Task: estimate the LDA result for LuTaO₄ (#115).
Answer: formation energy -3.59 eV per atom

Task: estimate the PBEsol result for Li₂VS₂ (#115).
Answer: net magnetization 0.60 Bohr magnetons per atom

Task: estimate the revPBE+D3(BJ) result for AlB₃N₃P (#25).
Answer: electronic density of states near the Fermi level (within about 0.2 eV) 0.193 states/eV per atom

Task: estimate the PET-OMAD-S (machine-learned potential) result for C₃Sn₃N₈ (#174) (external pressure of 10 GPa).
Answer: average volume per atom 9.7 Å³/atom

Q: What does PW91 give for Sc₅InN₆ (#10)?
A: The effective mass of electrons is 0.29 m₀.

Task: estimate the PBE result for K₂MoCl₃Br₃ (#160) (-2.25% uniaxial deformation along [0001], cell otherwise fixed).
Answer: electronic density of states near the Fermi level (within about 0.2 eV) 0.601 states/eV per atom, degree of spin polarisation around EF 100 %, maximum site-projected spin moment 1.629 Bohr magnetons, E(ε) − E(0) 1.717 meV per atom and uniaxial tensile stress (negative in compression) -0.558 GPa

Task: estimate the r²SCAN result for SrCu₂S₂ (#139).
Answer: theoretical density 5.201 g/cm³, average nearest-neighbor distance 2.540 Å, a-axis lattice constant 3.772 Å, c lattice constant 12.51 Å and average Sr-site bond length (8 nearest neighbors) 3.143 Å

Q: What does PBE give for orthorhombic NiGe (biaxial ε∥ = -2%, (010) plane) (remark: doubtful)?
A: The E(ε) − E(0) is 5.346 meV per atom.

Task: estimate the r2SCAN+D3(BJ) result for Al2PAs (R3m) (-0.5% biaxial strain in the (0001) plane).
Answer: calculated direct gap Eg,dir 2.606 eV

Q: What does PET-MAD-S 1.6+D3(BJ) (machine-learned potential) give for HfCl₄ (#13) (strained +6.75% in shear between [010] and [001])?
A: The E(ε) − E(0) is 4.617 meV per atom and the shear stress is 0.819 GPa.

Q: What does r²SCAN give for Li₂Ag (#191)?
A: The frequency of the lowest Γ-point optical mode (negative values denote imaginary frequencies) is -89.05 cm-1.

Q: What does rev-vdW-DF2 give for Na2MoO4 (Fd-3m) (-0.5% uniaxial strain along [001])?
A: The mh* (harmonic average over directions) is 6.299 m₀.

Task: estimate the PBE result for W6C5 (C2/m) (+1.5% uniaxial strain along [100], other dimensions held).
Answer: electronic density of states near the Fermi level (within about 0.4 eV) 0.357 states/eV per atom, E(ε) − E(0) 4.763 meV per atom and uniaxial tensile stress (negative in compression) 8.785 GPa

Task: estimate the PBE result for ZnIn₂Se₄ (#40) (remark: doubtful: it includes the strain energy of another functional's geometry).
Answer: relative energy E_rel (reference: I4̄ ordering) 11.02 meV per atom

Task: estimate the PBEsol result for Au₆GaAlF₁₂ (#166).
Answer: a-axis lattice constant 6.452 Å, c lattice constant 23.16 Å, theoretical density 8.987 g/cm³ and average nearest-neighbor distance 2.035 Å

In experiments on ZrN (Fm-3m), the volume is 11.99 Å³/atom (diffraction).
Q: What does r²SCAN give for cubic ZrN?
A: The average volume per atom is 12.1 Å³/atom.